DFT results

| Crystal | Symmetry | System | Theory | Volume [Å³/atom] | observed |
|---|---|---|---|---|---|
| CaGaSnN3 | Cc | - | HSE06 hybrid DFT | 14.5 | - |
| Cu3HfO12Ta3 | R3 | - | r2SCAN meta-GGA | 11.6 | - |
| Ir8PbW | I4/mmm | - | r2SCAN meta-GGA | 16.6 | - |
| Cs3Hf12N16 | R32 | - | r²SCAN+rVV10 | 14.7 | - |
| C17H23 | P-3 | - | r²SCAN+rVV10 | 8.5 | - |
| LaY3Hf2Ta2N10 | P1 | - | r2SCAN meta-GGA | 13.2 | - |
| F2O4PbS | P2_1/c | - | r²SCAN+rVV10 | 13.1 | - |
| OsPt3 | R-3m | - | r2SCAN meta-GGA | 14.9 | - |
| Ba2HfO3RuSi | P4/nmm | - | r2SCAN meta-GGA | 18.0 | - |
| Lu4BiTa11O36 | P-1 | - | r²SCANh | 12.2 | - |
| GeS2 | P2_1/m | - | r²SCAN+rVV10 | 22.2 | GeS2 (I-42d): volume = 22.88 Å³/atom (diffraction) |
| CdNaO12P3Tl2 | C2/c | - | r²SCAN+rVV10 | 13.1 | - |
| Ti6C5H | C2/m | no spin | r2SCAN meta-GGA | 10.2 | - |
| NRe3 | P6_3/mmc | - | r2SCAN meta-GGA | 12.2 | - |
| Ca16Sb2Si3Te7 | Pm | - | r²SCAN+rVV10 | 31.3 | - |
| NiPt6Zn2 | C2/m | - | r2SCAN meta-GGA | 14.4 | - |